{"formula": "Li2BaSiO4 (lithium barium orthosilicate)", "sg": "I-42m, No. 121", "case": "in the Li2BaGeO4 lattice", "xc": "HSE", "theoretical smallest direct gap [eV]": 6.283, "hole mass (harmonic mean over directions) [m_e]": 1.306}
{"formula": "HfTiS3Se", "sg": "Pm, No. 6", "case": "(100) biaxial strain, ε∥ = +1.5%, ε⊥ = 0", "xc": "HSE06+D3", "theoretical smallest direct gap [eV]": 1.109, "energy relative to the unstrained cell [meV/atom]": 4.321, "mean in-plane stress, positive in tension [GPa]": 2.389}
{"formula": "alpha-SnS", "sg": "Pnma", "case": "-1.6% biaxial strain in the (001) plane", "xc": "HSE", "theoretical smallest direct gap [eV]": 1.714, "experiment": "unstrained SnS (orthorhombic layered Pmcn, Pnma): smallest direct gap = 1.29 eV (300 K, polarised photoluminescence)"}
{"formula": "Hf3S5Se", "sg": "Cm, No. 8", "case": "+1.5% shear deformation between [010] and [100]", "xc": "PBEsol0", "theoretical smallest direct gap [eV]": 2.503, "experiment": "unstrained Hf3S5Se (alloy, P-3m1): band gap = 1.73 eV (300 K, optical absorption edge)"}
{"formula": "Mg2Cd3ZnO6", "sg": "P2/m, No. 10", "case": "-0.5% axial strain in the [010] direction", "xc": "PBE0@PBE", "theoretical smallest direct gap [eV]": 2.812}
{"formula": "BaLaAlS4", "sg": "P21/m, No. 11", "xc": "M11", "theoretical smallest direct gap [eV]": 7.647}
{"formula": "stishovite (silica)", "xc": "r2SCANh", "theoretical smallest direct gap [eV]": 7.327, "experiment": "optical gap = 8.75 eV (single crystal, 290 K, optical absorption threshold)"}
{"formula": "MgAgCl3", "sg": "P21/m, No. 11", "xc": "PBE0", "theoretical smallest direct gap [eV]": 5.110}
{"formula": "Sn3SiO8", "sg": "I-42m, No. 121", "xc": "HSE", "theoretical smallest direct gap [eV]": 3.273, "hole mass (harmonic mean over directions) [m_e]": 1.066}
{"formula": "Ir2Sn2SeS", "sg": "Pc", "xc": "TPSSh", "theoretical smallest direct gap [eV]": 1.365}
{"formula": "N", "sg": "P-1", "case": "+0.75% uniaxial strain along [010]", "xc": "HSE06+D3(BJ)", "theoretical smallest direct gap [eV]": 9.213, "hole mass (harmonic mean over directions) [m_e]": 4.893, "experiment": "N2 (Pa-3): optical gap = 8.5 eV (film, 6 K, VUV absorption)"}
{"formula": "WOF4 (tungsten oxytetrafluoride)", "sg": "C2/c, No. 15", "xc": "HISS", "theoretical smallest direct gap [eV]": 7.106}
{"formula": "Ga3Al2P4As", "sg": "R3m, No. 160", "case": "(0001) biaxial strain, ε∥ = +1.5%, ε⊥ = 0", "xc": "HSE", "theoretical smallest direct gap [eV]": 2.234}
{"formula": "Sc4Se3Te3", "sg": "R-3m, No. 166", "case": "-1.5% biaxial strain parallel to (0001)", "xc": "HSE06+D3", "theoretical smallest direct gap [eV]": 1.839, "energy relative to the unstrained cell [meV/atom]": 4.269, "mean in-plane stress, positive in tension [GPa]": -1.636}
{"formula": "defect pyrochlore sodium tantalate", "xc": "HSE06@PBE", "theoretical smallest direct gap [eV]": 4.623, "experiment": "NaTaO3 (perovskite, Pnma): band gap = 4.0 eV (powder, solid-state synthesis at 850 °C)"}
{"formula": "Lu2S3 (lutetium sulfide)", "sg": "Pnma, No. 62", "case": "+1% axial strain in the [001] direction", "xc": "HSEsol", "theoretical smallest direct gap [eV]": 1.446}